Calculated properties

Hf2ZrSiC4 in P3m1, (11-20) surface, 8.7 Å film by r²SCAN -> computed Eg^dir 1.125 eV
ZnCu2SiS3Te in Cm by PET-OMAD-S+D3(BJ) (machine-learned potential) -> volume 19 Å³ per atom
Ti2Rh in I4/mmm, Sb substituting for Ti, 5.56% Sb by r²SCAN -> lattice constant a 3.052 Å, lattice constant c 9.922 Å, doped-site bond distance d_avg, averaged over the 14 nearest neighbours 2.938 Å, volume change per atom 1.045 %
PdAg5Pt2Mg4 in Cm by MACE-MPA-0 (machine-learned potential) -> K0 85 GPa
ZrSSe in P2/m, two-dimensional structure, 4-layer by rVV10 -> VBM depth below vacuum 6.0 eV
IrCeSb in Pnma, (0 1 0) face, film 6.8 angstroms in thickness by r2SCAN+SOC (remark: doubtful: it includes the strain energy of another functional's geometry) -> surface energy γ 1.2 J/m2
CoLa3 in Pnma, (1 0 0) face, film 6.9 angstroms in thickness by HSE06 -> mean density of states in a window of roughly ±0.2 eV centred on EF 0.730 states/eV per atom
Zn9Hf2Sc, (100) surface slab, slab thickness of about 8 Å, indexed in the ordered cell, Zn atoms nearest the surface replaced with Hg by HISS -> mean density of states in a window of roughly ±0.2 eV centred on EF 0.551 states/eV per atom
K3PdH5 in P4/mbm, Sr substituting for K (10-fold site), 1 in 12 by mTASK -> computed largest energy gap near the Fermi level 4.745 eV, computed HOMO-LUMO gap 0.000 eV
FeRh4Si2 in R-3m, (10-11) surface, 6.9 Å film by vdW-DF-C09 -> mean density of states in a window of roughly ±0.2 eV centred on EF 0.621 states/eV per atom, spin polarization P close to the Fermi level -16.99 %, maximum local spin moment 3.031 μ_B
Pd3Ca2Sb2 in C2/m, (1 0 0) face, film 9.9 angstroms in thickness by r²SCAN -> surface energy γ 0.8 J/m2
In4RbI5 in I4/m, (1 0 0) face, film 10.9 angstroms in thickness by HSE06 -> surface energy γ 0.1 J/m2
Ga3CuGd in I4mm by PBEsol -> volume 17 Å³ per atom; vs observed: volume = 17.87 Å³/atom (293 K, diffraction)
SrAuAs in P63/mmc, (11-20) surface, 6.7 Å film by HSE06 -> VBM depth below vacuum 4.1 eV
ZrLu2O5, (001) surface slab, slab thickness of about 11 Å, indexed in the ordered cell, Lu atoms nearest the surface replaced with Sc by PBEsol -> electron affinity χ 1.7 eV
TaTiC in P3m1 by r²SCAN -> heat of formation -0.7 eV per atom